First-principles data

With DFT-HSE06, we obtain for Bi2CoTiO6 [P21/c] a calculated band gap of 3.17 eV.
With DFT-r2SCAN, we obtain for tetragonal ordered LiMg0.5Hg1.5 [P4/mmm] an ε′(633 nm) of -22 and an ε2 at 633 nm of 16.
With DFT-r2SCAN, we obtain for AuNpN [P4/nmm] an average interband dielectric loss factor ε″ over the 800–2500 nm band of 20.
With r2SCAN with spin–orbit coupling, we obtain for tetragonal K2NaNbO4 [I-4] a SOC-induced valence-band spin splitting of 7 meV and a magnitude of the conduction-band spin splitting of 0.00 meV.
Calculations on Ir3Si [I4/mcm] with DFT-r2SCAN yield an imaginary part of the interband dielectric function at 3 eV of 29 and an imaginary part of the interband dielectric function at 5 eV of 11.
With DFT-r2SCAN, we obtain for BaMg3Pt [Pm-3m] a Ba atomic magnetic moment μ(Ba) of 0.12 μB and a Pt atomic magnetic moment μ(Pt) of 0.07 μB.
With r2SCAN+rVV10, we obtain for orthorhombic BaMnSe3Sr [Pnma] a Mn–Se nearest-neighbor distance of 2.49 angstrom, a Sr–Se nearest-neighbor distance of 3.19 angstrom and a Ba–Se nearest-neighbor distance of 3.22 angstrom.
With DFT-r2SCAN, we obtain for tetragonal Nb4Rh5Zn [P4/mmm] a CIELAB lightness L* of 83, an a* (CIELAB colour) of -1, a CIE 1976 b* coordinate of 3 and a chroma (C*ab) of 4.
With DFT-r2SCAN, we obtain for orthorhombic Co4Ge4Ti3 [Immm] a titanium 3d density of states at the Fermi energy per eV per titanium atom of 0.65, a cobalt 3d density of states at the Fermi energy per eV per cobalt atom of 0.52, a germanium 4s density of states at the Fermi energy per eV per germanium atom of 0.009 and a germanium 4p density of states at the Fermi energy per eV per germanium atom of 0.12.
With r2SCAN+rVV10 shifted to the HSE06 gap, we obtain for trigonal Cl6GaInPa [P-31c] an ordinary refractive index at 589 nm of 1.87 and a nc(589 nm) of 1.81.
Experiment gives K2Mg(CO3)2 (R-3m) a bulk modulus of 57 GPa (single crystal, synchrotron single-crystal XRD in a diamond-anvil cell). Calculations on rhombohedral potassium magnesium carbonate [R-3m] with DFT-r2SCAN yield an incompressibility of 64 GPa.
With r2SCAN with spin–orbit coupling, we obtain for Tl5AsS4Cl2 [Amm2] a SOC-induced valence-band spin splitting of 0.00 meV and a magnitude of the conduction-band spin splitting of 0.00 meV.
With DFT-r2SCAN, we obtain for orthorhombic Al3PdSr [Cmcm] a resistivity × MFP, worst axis of 24.6 ×10⁻¹⁶ Ω m².
With DFT-r2SCAN, we obtain for D03 Cu3Sn a Fermi-level density of states of 0.20 per eV per atom.
With r2SCAN+rVV10, we obtain for monoclinic H4O6Rb2Te [C2/c] a Te 5p electron count per atom (filled states) of 1.3, an occupied Te 5p band center relative to the valence band maximum of -5.13 eV, an O 2p electron count per atom (filled states) of 5.1 and an occupied O 2p band center relative to the valence band maximum of -2.29 eV.
With r2SCAN+rVV10, we obtain for Sr2PdCuSb2 [P-6m2] an incompressibility of 60 GPa.
With DFT-r2SCAN, we obtain for tetragonal CuPtTi [I4mm] (remark: metallic, and in good metals electrons carry most of the heat) a B/G ratio of 3.04, a longitudinal wave speed cL of 4.81 km/s, a shear wave velocity of 2.30 km/s, a mean sound speed of 2.59 km/s, a TD of 317 K and a minimal lattice thermal conductivity (k_min) of 0.89 W m-1 K-1.
Calculations on orthorhombic AgCaO2 [Cmme] with DFT-r2SCAN yield a CIELAB lightness L* of 69, an a* (CIELAB colour) of 6, a CIE 1976 b* coordinate of 10 and a chroma (C*ab) of 12.
With DFT-r2SCAN, we obtain for tetragonal C2MoNd2 [P4_2/mnm] a volume-normalized absorption cross section of a small nanosphere in water (400–700 nm) of 15 μm²/μm³ and a volume-normalized absorption cross section of a small nanosphere in water (700–1350 nm) of 5.5 μm²/μm³.
With DFT-r2SCAN, we obtain for cubic In5La3O12 [Ia-3d] a B/G ratio of 2.47, a longitudinal wave speed cL of 5.55 km/s, a shear wave velocity of 2.85 km/s, a mean sound speed of 3.19 km/s, a TD of 385 K and a minimal lattice thermal conductivity (k_min) of 1.0 W m-1 K-1.
With r2SCAN+rVV10, we obtain for AsP [P2/m] an electric field gradient Vzz at As of -13.3 ×10²¹ V/m², an electric field gradient asymmetry η at the arsenic nucleus of 0.08, a magnitude of e²qQ/h at the As site of 99.8 MHz, a highest nuclear quadrupole resonance frequency of arsenic of 49.9 MHz, an electric field gradient Vzz at P of -7.07 ×10²¹ V/m² and an electric field gradient asymmetry η at the phosphorus nucleus of 0.03.
Calculations on SrScSi4 [Pbam] with DFT-r2SCAN yield an average net Bader charge per Sr atom of 1.37 e, an average net Bader charge per Sc atom of 1.46 e and an average net Bader charge per Si atom of -0.71 e.
Calculations on Cs2CdGeS4 [Fddd] with DFT-HSE06 yield a calculated band gap of 3.64 eV.
Calculations on tetragonal Br4K2O2Os [I4/mmm] with r2SCAN+rVV10 yield a basal-plane hole effective mass of 1.4 m_0.
Calculations on rhombohedral Eu2IN [R-3m] with r2SCAN+rVV10 yield a Eu–N nearest-neighbor distance of 2.57 angstrom and a Eu–I nearest-neighbor distance of 3.34 angstrom.
With DFT-r2SCAN, we obtain for rhombohedral Cu2Sb3 [R-3c] a CIELAB lightness L* of 92, an a* (CIELAB colour) of -1, a CIE 1976 b* coordinate of 3 and a chroma (C*ab) of 3.
With DFT-r2SCAN, we obtain for Ta4VGe3 [I4/mcm] an electric field gradient Vzz at Ta of 6.54 ×10²¹ V/m², an electric field gradient asymmetry η at the tantalum nucleus of 0.57, a magnitude of e²qQ/h at the Ta site of 501 MHz, a highest nuclear quadrupole resonance frequency of tantalum of 104 MHz, an electric field gradient Vzz at V of -5.05 ×10²¹ V/m² and an electric field gradient asymmetry η at the vanadium nucleus of 0.00.
Calculations on orthorhombic ordered Hg0.5Zn0.5Se [Pnma] with r2SCAN+rVV10 yield an E above hull of 148 meV per atom, a cohesive energy of 2.35 eV atom⁻¹, a ρ_calc of 5.95 g cm⁻³ and a formation energy with SOC of -0.397 eV atom⁻¹.
With DFT-r2SCAN, we obtain for orthorhombic Se2Si2Zr5 [Cmce] a Zr 4d electron count per atom (filled states) of 3.2, an occupied Zr 4d band center relative to the Fermi level of -2.46 eV, a Si 3p electron count per atom (filled states) of 2.9, an occupied Si 3p band center relative to the Fermi level of -3.47 eV, a Se 4p electron count per atom (filled states) of 4.5 and an occupied Se 4p band center relative to the Fermi level of -5.23 eV.
With r2SCAN shifted to the HSE06 gap, we obtain for monoclinic BiClCrO4 [C2/m] a static refractive index n(0) of 2.27, an ε∞ of 5.15, a refractive index at a wavelength of 589 nm of 2.40, a long-wavelength birefringence of 0.178, a birefringence Δn at 589 nm of 0.201 and an Abbe value of 12.
With DFT-r2SCAN, we obtain for Ti2FeCo [Fm-3m] a mean Ti Bader volume of 9.9 Å³, a mean Fe Bader volume of 16.7 Å³ and a mean Co Bader volume of 16.5 Å³.
Calculations on MgMnV(PO4)2F2 [P-1] with r2SCAN+U yield a Néel temperature of 33 K, a mean-field transition temperature TMF of 63 K and a paramagnetic Curie–Weiss temperature of 13 K.